First-principles data

When MgSbF5 [P21/c] (+0.8% biaxial strain in the (010) plane) is calculated with PBE, the cell length a is 5.688 angstrom, the unit-cell parameter b is 10.11 angstrom, the length of lattice vector c is 8.188 angstrom, the density is 3.923 g/cm³, the mean nearest-neighbor separation is 2.008 angstrom and the smallest first-neighbour distance of antimony is 2.027 angstrom.
When TiRh [P4/mmm] (-2% biaxial strain in the (110) plane) is calculated with PBE, the cell length a is 2.969 angstrom, the length of lattice vector c is 3.347 angstrom, the density is 8.497 g/cm³, the mean nearest-neighbor separation is 2.647 angstrom, the smallest first-neighbour distance of titanium is 2.647 angstrom and the distance from Ti to its farthest first-shell neighbor is 2.969 angstrom. When unstrained TiRh (CuAu type, P4/mmm) is measured, a = 4.173 Å. When unstrained TiRh (phase not stated) is measured, the density is 8.31 g/cm³.
We ran PBEsol on MgO [Fm-3m] and found that its cell length a is 4.210 angstrom, its density is 3.588 g/cm³, its mean nearest-neighbor separation is 2.105 angstrom, its smallest first-neighbour distance of magnesium is 2.105 angstrom and its distance from Mg to its farthest first-shell neighbor is 2.105 angstrom. Experiment gives it a = 4.211 Å (fcc, 298 K) and a density of 3.6 g/cm³ (periclase, specific gravity).
We ran PBEsol on tetragonal EuTiO3 and found that its cell length a is 5.429 angstrom, its length of lattice vector c is 7.849 angstrom, its density is 7.116 g/cm³ and its mean nearest-neighbor separation is 2.065 angstrom. As measured, it has a = 5.519, c = 7.816 Å (tetragonal perovskite, 100 K, high-resolution powder x-ray diffraction). As measured, EuTiO3 (perovskite type, Pm-3m) has a density of 6.952 g/cm³ (X-ray cell volume).
We ran PBE on InGa3N2As2 [Pm] (at 4 GPa) and found that its cell length a is 6.093 angstrom, its unit-cell parameter b is 3.647 angstrom, its length of lattice vector c is 6.364 angstrom, its density is 5.893 g/cm³, its mean nearest-neighbor separation is 2.102 angstrom and its smallest first-neighbour distance of arsenic is 2.359 angstrom.
We ran PBEsol on LaY3N4 [Cmmm] (+2% biaxial strain in the (001) plane) and found that its cell length a is 7.168 angstrom, its unit-cell parameter b is 10.12 angstrom, its length of lattice vector c is 3.464 angstrom, its density is 6.103 g/cm³, its mean nearest-neighbor separation is 2.478 angstrom and its smallest first-neighbour distance of nitrogen is 2.435 angstrom.
When ordered PbS0.6Te0.4 [R-3m] (-1.6% (0001) biaxial strain) is calculated with PBEsol, the cell length a is 4.255 angstrom, the length of lattice vector c is 53.83 angstrom, the density is 8.187 g/cm³, the mean nearest-neighbor separation is 3.000 angstrom, the smallest first-neighbour distance of tellurium is 3.176 angstrom and the distance from Te to its farthest first-shell neighbor is 3.179 angstrom.
We ran PBE on Zr10NiSnAs4 [I422] and found that its cell length a is 10.76 angstrom and its length of lattice vector c is 5.455 angstrom.
When ZrTiTa2Si2 [Amm2] (at 3 GPa) is calculated with r2SCAN, the cell length a is 4.473 angstrom, the unit-cell parameter b is 3.646 angstrom, the length of lattice vector c is 12.20 angstrom, the density is 9.298 g/cm³, the mean nearest-neighbor separation is 2.592 angstrom and the smallest first-neighbour distance of silicon is 2.533 angstrom.
We ran PBE+U on NaTi2Cr6O13 [R-3] and found that its cell length a is 7.849 angstrom and its length of lattice vector c is 14.10 angstrom.
We ran PBE on SrCo3Ni2Sn [P63/mmc] and found that its cell length a is 4.922 angstrom and its length of lattice vector c is 20.24 angstrom.
When GeBi2I2 [R-3m] is calculated with PBE+D3(BJ), the cell length a is 4.302 angstrom, the length of lattice vector c is 31.37 angstrom, the density is 7.375 g/cm³, the mean nearest-neighbor separation is 3.058 angstrom, the smallest first-neighbour distance of iodine is 3.258 angstrom and the distance from I to its farthest first-shell neighbor is 3.258 angstrom.
We ran PBE on Zn4S2SeTe [R3m] and found that its cell length a is 4.037 angstrom, its length of lattice vector c is 39.59 angstrom, its density is 4.746 g/cm³ and its mean nearest-neighbor separation is 2.423 angstrom.
When L12 TiRh3 is calculated with PBEsol, the cell length a is 3.799 angstrom, the density is 10.80 g/cm³ and the mean nearest-neighbor separation is 2.686 angstrom. In the lab, it shows a = 3.823 Å (73 to 80 at% Rh, annealed 1500 C) and a density of 10.51 g/cm³.
When KLaRu2O6 [Amm2] is calculated with PBEsol, the cell length a is 7.354 angstrom, the unit-cell parameter b is 3.217 angstrom, the length of lattice vector c is 10.14 angstrom, the density is 6.589 g/cm³, the mean nearest-neighbor separation is 2.075 angstrom and the smallest first-neighbour distance of ruthenium is 1.846 angstrom.
We ran PBE on L10 FePt [P4/mmm] (at 20 GPa) and found that its cell length a is 2.655 angstrom, its length of lattice vector c is 3.665 angstrom, its density is 16.13 g/cm³, its mean nearest-neighbor separation is 2.623 angstrom, its smallest first-neighbour distance of iron is 2.623 angstrom and its distance from Fe to its farthest first-shell neighbor is 2.655 angstrom. Measurements on FePt (CuAu type (L1_0), P4/mmm) at ambient pressure find a = 2.719, c = 3.722 Å (primitive tetragonal cell, c/a = 1.369). Measurements on FePt (tetraferroplatinum, tetragonal, P4/mmm) at ambient pressure find a density of 15.16 g/cm³.